r2SCAN predicts that V3Cu in Cmmm has a unit-cell edge length a of 3.092 Å, a b-axis length of 3.892 Å, a c-axis lattice parameter of 8.486 Å, a volumetric mass density of 7.037 g/cm^3 and a mean nearest-neighbour distance of 2.485 Å.
PBEsol predicts that CaPd4In2Sn in R-3m has a unit-cell edge length a of 4.684 Å, a c-axis lattice parameter of 22.76 Å, a volumetric mass density of 9.378 g/cm^3 and a mean nearest-neighbour distance of 2.764 Å.
PBEsol predicts that Fe7Pd9 in I4/mmm (+0.5% (110) biaxial strain) (remark: not the ground state) has a unit-cell edge length a of 7.731 Å, a c-axis lattice parameter of 7.226 Å, a volumetric mass density of 10.37 g/cm^3, a mean nearest-neighbour distance of 2.600 Å, a shortest bond length from Pd to its first coordination sphere of 2.581 Å and a maximum distance from Pd to its first-shell neighbors of 2.782 Å.
r2SCAN gives Pd4Cu3Ge in I4/mmm a unit-cell edge length a of 4.323 Å, a c-axis lattice parameter of 11.58 Å, a volumetric mass density of 10.57 g/cm^3 and a mean nearest-neighbour distance of 2.592 Å.
PBEsol predicts that U2RhC2 in I4/mmm has a unit-cell edge length a of 3.419 Å, a c-axis lattice parameter of 12.32 Å, a volumetric mass density of 13.90 g/cm^3 and a mean nearest-neighbour distance of 2.174 Å. In experiments on U2RhC2 (I4/mmm), a = 3.464 Å (filled MoSi2 type).
r2SCAN predicts that Sr4Al2Ge2AsP in Pm has a unit-cell edge length a of 7.612 Å, a b-axis length of 4.271 Å, a c-axis lattice parameter of 9.445 Å, a volumetric mass density of 3.714 g/cm^3, a mean nearest-neighbour distance of 2.634 Å and a conventional unit cell angle β of 107.3 °.
r2SCAN+D3(BJ) gives ordered Hf0.5Ti0.5Br3 in P-31m (+1.5% (11-20) biaxial strain) a unit-cell edge length a of 6.736 Å, a c-axis lattice parameter of 6.171 Å, a volumetric mass density of 4.886 g/cm^3, a mean nearest-neighbour distance of 2.612 Å and a lattice strain Δd/d0 of the (11-20) planes of -0.638 %.
PBEsol gives Mn3CoFe6Ni6 in I4mm (+1.5% [001] uniaxial strain) a unit-cell edge length a of 4.854 Å, a c-axis lattice parameter of 14.96 Å, a volumetric mass density of 8.583 g/cm^3, a mean nearest-neighbour distance of 2.425 Å, a shortest bond length from Mn to its first coordination sphere of 2.427 Å and a maximum distance from Mn to its first-shell neighbors of 2.625 Å.
r2SCAN+D3(BJ) gives TaW2S4Se2 in P3m1 (+0.75% (0001) biaxial strain) a unit-cell edge length a of 3.283 Å, a c-axis lattice parameter of 19.32 Å, a volumetric mass density of 7.687 g/cm^3, a mean nearest-neighbour distance of 2.474 Å, a shortest bond length from S to its first coordination sphere of 2.431 Å and a maximum distance from S to its first-shell neighbors of 2.433 Å.
r2SCAN gives MgCu5S5Se in P3m1 (-1.5% biaxial strain in the (0001) plane) a unit-cell edge length a of 3.681 Å, a c-axis lattice parameter of 18.64 Å, a volumetric mass density of 4.412 g/cm^3, a mean nearest-neighbour distance of 2.257 Å, a shortest bond length from Mg to its first coordination sphere of 2.361 Å and a maximum distance from Mg to its first-shell neighbors of 2.444 Å.
HSE06+D3 predicts that C6H4BrNO3 in P21/c (pressure: 1 GPa) has a unit-cell edge length a of 6.943 Å, a b-axis length of 10.61 Å, a c-axis lattice parameter of 9.688 Å, a volumetric mass density of 2.127 g/cm^3, a mean nearest-neighbour distance of 1.215 Å and a shortest bond length from C to its first coordination sphere of 1.075 Å.
PBEsol gives HfTiCoIn in P4mm (+2% uniaxial strain along [110]) a unit-cell edge length a of 3.008 Å, a c-axis lattice parameter of 7.429 Å, a volumetric mass density of 9.886 g/cm^3, a mean nearest-neighbour distance of 2.670 Å, a shortest bond length from Co to its first coordination sphere of 2.476 Å and a maximum distance from Co to its first-shell neighbors of 3.008 Å.
r2SCAN gives CoGeO3 in R32 (in the ferromagnetic phase) a unit-cell edge length a of 5.041 Å, a c-axis lattice parameter of 13.27 Å, a volumetric mass density of 6.124 g/cm^3 and a mean nearest-neighbour distance of 1.925 Å.
r2SCAN predicts that Co4Ge in C2/c (spin-restricted) has a unit-cell edge length a of 4.758 Å, a b-axis length of 10.99 Å, a c-axis lattice parameter of 4.626 Å, a volumetric mass density of 9.523 g/cm^3 and a mean nearest-neighbour distance of 2.316 Å.
r2SCAN gives Cd2As3I in C2/c (-1% biaxial strain in the (010) plane) a unit-cell edge length a of 8.440 Å, a b-axis length of 9.765 Å, a c-axis lattice parameter of 7.971 Å, a volumetric mass density of 5.927 g/cm^3, a mean nearest-neighbour distance of 2.602 Å and a shortest bond length from Cd to its first coordination sphere of 2.656 Å. In experiments on Cd2As3I (C2/c), a = 8.436, b = 9.594, c = 7.952 Å (diffraction structure refinement, on the paper's own axes).
HSE06 gives PbZrO3 in Amm2 a unit-cell edge length a of 4.129 Å, a b-axis length of 5.877 Å, a c-axis lattice parameter of 6.014 Å, a volumetric mass density of 7.885 g/cm^3, a mean nearest-neighbour distance of 2.090 Å and a shortest bond length from Zr to its first coordination sphere of 2.011 Å. Experimentally, PbZrO3 (Amm2) has a = 4.134, b = 5.89, c = 5.897 Å (diffraction, on the paper's own axes). Experimentally, PbZrO3 (Pbam) has a density of 8.3 g/cm³.
PBEsol predicts that shandite-type Ni3In2Se2 (-0.5% [1-100] uniaxial strain) has a unit-cell edge length a of 5.332 Å, a c-axis lattice parameter of 14.10 Å, a volumetric mass density of 8.060 g/cm^3, a mean nearest-neighbour distance of 2.403 Å, a shortest bond length from Ni to its first coordination sphere of 2.271 Å and a maximum distance from Ni to its first-shell neighbors of 2.271 Å. In experiments on unstrained Ni3In2Se2 (R-3m), a = 5.43, c = 14.24 Å (295 K, powder XRD).
r2SCAN predicts that Sc3Ru4Sb in R-3m has a unit-cell edge length a of 4.527 Å, a c-axis lattice parameter of 22.02 Å, a volumetric mass density of 8.426 g/cm^3 and a mean nearest-neighbour distance of 2.714 Å.
r2SCAN gives Fe5Co2Ni in R3m a unit-cell edge length a of 4.013 Å, a c-axis lattice parameter of 19.71 Å, a volumetric mass density of 8.259 g/cm^3 and a mean nearest-neighbour distance of 2.439 Å.
r2SCAN gives Y2ZnSnO6 in C2/m (at 2.5 GPa) a unit-cell edge length a of 9.747 Å, a b-axis length of 5.495 Å, a c-axis lattice parameter of 5.448 Å, a volumetric mass density of 6.223 g/cm^3, a mean nearest-neighbour distance of 2.066 Å and a shortest bond length from Y to its first coordination sphere of 2.185 Å.
PBEsol gives RuPt in P4/mmm a unit-cell edge length a of 2.701 Å, a c-axis lattice parameter of 3.871 Å, a volumetric mass density of 17.41 g/cm^3 and a mean nearest-neighbour distance of 2.701 Å.
r2SCAN predicts that SrAg2S2 in P-3m1 has a unit-cell edge length a of 4.284 Å, a c-axis lattice parameter of 7.020 Å, a volumetric mass density of 5.470 g/cm^3 and a mean nearest-neighbour distance of 2.724 Å.
HSE06 gives NaMg2AlSeS3 in Cm (-1% (010) biaxial strain) a unit-cell edge length a of 8.417 Å, a b-axis length of 8.664 Å, a c-axis lattice parameter of 6.569 Å, a volumetric mass density of 2.435 g/cm^3, a mean nearest-neighbour distance of 2.374 Å and a shortest bond length from Se to its first coordination sphere of 2.374 Å.
HSE06+D3 gives NO2 in P-1 (pressure: 4.5 GPa) a unit-cell edge length a of 3.760 Å, a b-axis length of 3.712 Å, a c-axis lattice parameter of 4.859 Å, a volumetric mass density of 2.364 g/cm^3, a mean nearest-neighbour distance of 1.186 Å and a shortest bond length from O to its first coordination sphere of 1.186 Å. Measurements on NO2 (solid, Im-3) at ambient pressure find a density of 1.979 g/cm³ (78 K).